Simulation summary

According to r²SCAN, Ga substituting for Mg (GaMg) in Ca2MgO3 (P-3m1) (1 of 4 replaced) has a calculated largest energy gap near the Fermi level of 2.807 eV and a calculated energy gap between occupied and unoccupied states of 0.051 eV.
According to HSE03, rhombohedral Al4C3 has a calculated largest energy gap near the Fermi level of 1.960 eV and a calculated energy gap between occupied and unoccupied states of 1.960 eV. As measured, it has a band gap of 3.0 eV (approximate value).
According to N12-SX, the neutral La vacancy (VLa) in LaZnF5 (C2/c) (simulation box of 28 atoms) (remark: doubtful: the moment doesn't fit the electron count, so bands are partly filled on this k-mesh) has a calculated largest energy gap near the Fermi level of 6.517 eV, a calculated energy gap between occupied and unoccupied states of 0.000 eV, a net spin magnetic moment per cell of 2 Bohr magnetons and a largest local spin magnetic moment μ_spin of 0.400 Bohr magnetons.
At the HSE level, a neutral Te self-interstitial (Te_i) in Cd5Se4Te (I-4) (simulation box of 30 atoms) shows a calculated largest energy gap near the Fermi level of 1.175 eV and a calculated energy gap between occupied and unoccupied states of 1.175 eV. Experimentally, CdSe0.8Te0.2 (alloy, P63mc) has a band gap of 1.56 eV (film, optical absorption).
At the HSE level, the neutral K vacancy (VK) in KBe4As3 (P4/mmm) (simulation box of 32 atoms) shows a calculated largest energy gap near the Fermi level of 1.008 eV and a calculated energy gap between occupied and unoccupied states of 0.000 eV.
At the SOGGA level, Cd3Hg4ZnS8 (Pm) shows a calculated largest energy gap near the Fermi level of 0.224 eV and a calculated energy gap between occupied and unoccupied states of 0.224 eV.
At the mBEEF level, the neutral Cs vacancy (VCs) in Cs2SrCdCl6 (Fm-3m) (simulation box of 30 atoms) shows a calculated largest energy gap near the Fermi level of 5.121 eV and a calculated energy gap between occupied and unoccupied states of 0.000 eV.
According to r2SCAN0, Pb8SSe6Te (Cmmm) has a calculated largest energy gap near the Fermi level of 1.540 eV and a calculated energy gap between occupied and unoccupied states of 1.540 eV.
According to DD-r2SCANH, Br substituting for F (BrF) in PbFCl-type LaSF (x_Br = 6.25%) has a calculated largest energy gap near the Fermi level of 2.902 eV and a calculated energy gap between occupied and unoccupied states of 2.902 eV. Measurements on undoped LaSF (P4/nmm) find an optical gap of 2.8 eV (at an unstated temperature).
According to HSE, In2Al3As2Sb3 (Cm) has a calculated largest energy gap near the Fermi level of 0.928 eV and a calculated energy gap between occupied and unoccupied states of 0.928 eV.
According to r2SCANh, S substituting for Br (SBr) (next to 2 Ca) in Rb2CaBr4 (C2/m) (1 of 20 replaced) has a calculated largest energy gap near the Fermi level of 2.895 eV, a calculated energy gap between occupied and unoccupied states of 2.342 eV, a net spin magnetic moment per cell of 1 Bohr magnetons and a largest local spin magnetic moment μ_spin of 0.521 Bohr magnetons.
According to HISS+SOC, Y substituting for vanadium (Y_V) in tetragonal scheelite BiVO4 (I4_1/a) (x_Y = 25%) has a calculated largest energy gap near the Fermi level of 3.140 eV and a calculated energy gap between occupied and unoccupied states of 3.140 eV.
At the r²SCAN level, CaMnF6 (Fm-3m) shows a calculated largest energy gap near the Fermi level of 3.367 eV and a calculated energy gap between occupied and unoccupied states of 3.367 eV.
At the r²SCAN level, Co substituting for Zn (CoZn) in zinc-blende ZnS (F-43m) (1 of 27 replaced) shows a calculated largest energy gap near the Fermi level of 1.899 eV and a calculated energy gap between occupied and unoccupied states of 1.899 eV. Experimentally, undoped ZnS (sphalerite, F-43m) has a band gap of 3.6 eV.
At the HSE level, a neutral Zn antisite on the S site (ZnS) in Zn4SSe2Te (I-4) (simulation box of 32 atoms) (remark: doubtful: a hybrid seldom loses a moment, so this one has probably kept a false state from its start) shows a calculated largest energy gap near the Fermi level of 1.480 eV, a calculated energy gap between occupied and unoccupied states of 0.000 eV, a net spin magnetic moment per cell of 0.000 Bohr magnetons and a largest local spin magnetic moment μ_spin of 0.000 Bohr magnetons.
According to DD-r2SCANH+SOC, a neutral O self-interstitial (O_i) in CaBi2ZrO6 (R3) (simulation box of 30 atoms) has a calculated largest energy gap near the Fermi level of 4.313 eV and a calculated energy gap between occupied and unoccupied states of 4.313 eV.